When tetragonal zircon bismuth orthovanadate (space group I4_1/amd) (+1.5% axial strain in the [001] direction) is calculated with PET-OMAD-S (machine-learned potential), the V/N is 14.3 Å³ per atom. When unstrained BiVO4 (I41/amd) is measured, the volume is 14.63 Å³/atom (diffraction). When SrCa2Te3 (space group P-3m1) is calculated with r2SCAN meta-GGA, the V/N is 34.3 Å³ per atom. We ran DFT (PBEsol) on Ba2MgCdZn2Se6 (space group C2/m) (-1.6% isotropic strain within the (010) plane) and found that its V/N is 24.4 Å³ per atom. When InGaAs2 (space group Cm) is calculated with DFT-LDA, the V/N is 24.8 Å³ per atom. When Rb2Cd2F4BrCl (space group I4mm) is calculated with r2SCAN meta-GGA, the V/N is 23.6 Å³ per atom. When GaSn3C3N (space group Pm) is calculated with BEEF-vdW, the V/N is 15.5 Å³ per atom. We ran HSE06 hybrid DFT on AgCuIn2Se4 (space group I-4) (P = 4 GPa) and found that its V/N is 24.9 Å³ per atom. When YAgTe2 (space group P-3m1) is calculated with r2SCAN meta-GGA, the V/N is 28.9 Å³ per atom. When ordered GaP0.75Sb0.25 (space group Amm2) is calculated with PET-OMat-S+D3(BJ) (machine-learned potential), the V/N is 22.2 Å³ per atom. We ran r2SCAN meta-GGA on In2Ga2As3Sb (space group P3m1) (P = 2 GPa) and found that its V/N is 26.3 Å³ per atom. We ran PET-OMAD-S+D3(BJ) (machine-learned potential) on GaAlSb2S6 (space group R3m) and found that its V/N is 19.6 Å³ per atom. When AuAg4 (space group I4/m) is calculated with DFT-LDA, the V/N is 16.2 Å³ per atom. We ran r2SCAN meta-GGA on InGaAlSb3 (space group Cm) and found that its V/N is 31.1 Å³ per atom. We ran DFT (PBEsol) on KGeP (space group P3m1) and found that its V/N is 24.8 Å³ per atom. When Sr2LaAl9 (space group R-3m) is calculated with DFT (PBEsol), the V/N is 21.2 Å³ per atom. We ran PET-OMAD-S (machine-learned potential) on CaAgP (space group P6_3/mmc) and found that its V/N is 20.1 Å³ per atom. In the lab, CaAgP (P-62m) shows a volume of 19.93 Å³/atom (diffraction). When Sr2PtRh3 (space group R-3m) is calculated with r2SCAN meta-GGA, the V/N is 19.1 Å³ per atom. When Li2CdI4 (space group P-42m) (-1.2% biaxial strain in the (001) plane) is calculated with r2SCAN meta-GGA, the V/N is 36.9 Å³ per atom. When Ge3Pb3C2 (space group Pmm2) is calculated with r2SCAN meta-GGA, the V/N is 21.6 Å³ per atom. When Ga2S2Te (space group Cc) (+1.5% axial strain in the [100] direction) is calculated with DFT-LDA, the V/N is 24.5 Å³ per atom. When MgAg2PbS4 (space group P-42m) is calculated with AM05, the V/N is 24.6 Å³ per atom. When Zn2PbSiN4 (space group Pm) is calculated with SG4, the V/N is 12.5 Å³ per atom. When NbMnRuIr (space group F-43m) (+0.5% isotropic strain within the (111) plane) is calculated with r2SCAN meta-GGA, the V/N is 15.1 Å³ per atom. We ran mBEEF on LuAlWO6 (space group P312) and found that its V/N is 11.5 Å³ per atom.